When K2HfSi3O9·H2O [P212121] is calculated with HSE06 hybrid DFT, the theoretical bandgap energy is 6.81 eV. We ran HSE06 hybrid DFT on triclinic Ge2As2S7 [#2] and found that its theoretical bandgap energy is 2.97 eV. When rhombohedral Sc6TeO12 [#148] is calculated with HSE06 hybrid DFT, the theoretical bandgap energy is 5.47 eV. When monoclinic SiO2 [#12] is calculated with r²SCAN+rVV10, the theoretical bandgap energy is 6.12 eV. As measured, SiO2 (phase not stated) has a band gap of 9.0 eV (indirect). When tetragonal Cd3Se4 [#113] is calculated with r²SCAN+rVV10, the theoretical bandgap energy is 1.35 eV. We ran r²SCAN+rVV10 on tetragonal ZnB2Se4 [#82] and found that its theoretical bandgap energy is 2.66 eV. We ran r²SCAN+rVV10 on orthorhombic Mg2CdAs2 [#43] and found that its theoretical bandgap energy is 1.08 eV. We ran HSE06 hybrid DFT on tetragonal LiInTe2 [#115] and found that its theoretical bandgap energy is 1.69 eV. Experimentally, LiInTe2 (chalcopyrite, I-42d) has a band gap of 1.46 eV. We ran r²SCAN+U on TiNbO4 [Pc] and found that its theoretical bandgap energy is 0.99 eV. When rhombohedral MgSnN2 [#166] (start: r²SCAN) is calculated with GW (G0W0 from r²SCAN), the theoretical bandgap energy is 3.38 eV. Experiment gives MgSnN2 (alloy, Fm-3m) a band gap of 2.3 eV. We ran HSE06 hybrid DFT on monoclinic Na2W2O7 [#4] and found that its theoretical bandgap energy is 3.72 eV. We ran G0W0 with spin-orbit coupling on cubic ZnBe3Te4 [#215] and found that its theoretical bandgap energy is 2.86 eV.